{"compound": "tetragonal Zn2SiSe4", "space_group": "I-42d, No. 122", "method": "r²SCAN", "formation energy [eV/atom]": -0.6}
{"compound": "hexagonal Hf2Cr3Si", "space_group": "P6_3/mmc, No. 194", "system": "substitutional zirconium impurity at the hafnium site, sublattice concentration 1/12", "method": "SOGGA", "density of states within about 0.4 eV of the Fermi level [states/eV per atom]": 0.923}
{"compound": "rhombohedral In2TeS", "space_group": "R3m, No. 160", "method": "r2SCAN+SOC", "remark": "doubtful: it includes the strain energy of another functional's geometry", "formation energy [eV/atom]": -0.5}
{"compound": "monoclinic V8Mo3", "space_group": "C2/m, No. 12", "method": "GGA-PBEsol", "volume [Å³/atom]": 14}
{"compound": "tetragonal BeZnSe2", "space_group": "P-4m2, No. 115", "system": "neutral interstitial beryllium, 32-site supercell", "method": "r²SCAN", "largest shift of a host atom [Å]": 2.192}
{"compound": "CaScTaIr2", "space_group": "I-4m2", "method": "PET-MAD-S 1.6 (machine-learned potential)", "elastic constant C44 [GPa]": 17.46, "Poisson's ratio (Hill average)": 0.376, "longitudinal speed of sound in a polycrystal [km/s]": 3.925, "transverse speed of sound in a polycrystal [km/s]": 1.749, "elastic Debye temperature [K]": 213.1}
{"compound": "Cu2CdSiS3Se", "space_group": "Cm", "method": "PET-OMat-S (machine-learned potential)", "lowest optical phonon at the zone centre (negative if imaginary) [cm⁻¹]": 51.60}
{"compound": "tetragonal Zn4SiGeO8", "space_group": "I-4, No. 82", "method": "GGA-PBEsol", "volume [Å³/atom]": 12}
{"compound": "ZnSn2Bi", "space_group": "R3m", "method": "r²SCAN", "volume [Å³/atom]": 27}
{"compound": "tetragonal ZrCuAl2", "space_group": "P4/mmm, No. 123", "system": "neutral antisite zirconium on the copper sublattice, 32-site supercell", "method": "r²SCAN", "mean outward shift of the defect site's first shell of neighbours [Å]": 0.112, "largest shift of a host atom [Å]": 0.515}
{"compound": "Hf2Fe2IrRhIn2", "space_group": "P-4m2", "method": "N12", "volume [Å³/atom]": 16}
{"compound": "(010) orthorhombic Cu2GeS2Se surface", "space_group": "Imm2, No. 44", "system": "16.8 Å thick film", "method": "HISS", "calculated band gap [eV]": 1.1}
{"compound": "tetragonal CoNi6Sb", "space_group": "P4/mmm, No. 123", "method": "rMS-RPBEl", "density of states within about 0.4 eV of the Fermi level [states/eV per atom]": 0.876, "spin polarisation near the Fermi level [%]": -56.01, "largest spin moment on one atom [μB]": 1.984}
{"compound": "monoclinic NaNiO2", "space_group": "P2_1/c, No. 14", "experiment": "NaNiO2 (C2/m): volume = 9.98 Å³/atom (diffraction)", "method": "PET-OMat-S (machine-learned potential)", "volume [Å³/atom]": 10}
{"compound": "h-YInO3", "system": "substitutional molybdenum impurity at the indium site, sublattice concentration 1/6", "experiment": "undoped YInO3 (P63cm): band gap = 3.8 eV (powder, diffuse reflectance edge)", "method": "HSE", "calculated widest gap near the Fermi level [eV]": 1.838, "calculated gap between filled and empty levels [eV]": 1.034, "net spin moment of the cell [μB]": 1}
{"compound": "Ti3Zn2O", "system": "film with its surfaces parallel to the (001) planes, around 8 Å in thickness, indices relative to the ordered structure's axes, outermost Ti exchanged for Hf", "method": "GGA-PBEsol", "density of states within about 0.2 eV of the Fermi level [states/eV per atom]": 0.855, "spin polarisation near the Fermi level [%]": 0.38, "largest spin moment on one atom [μB]": 0.087}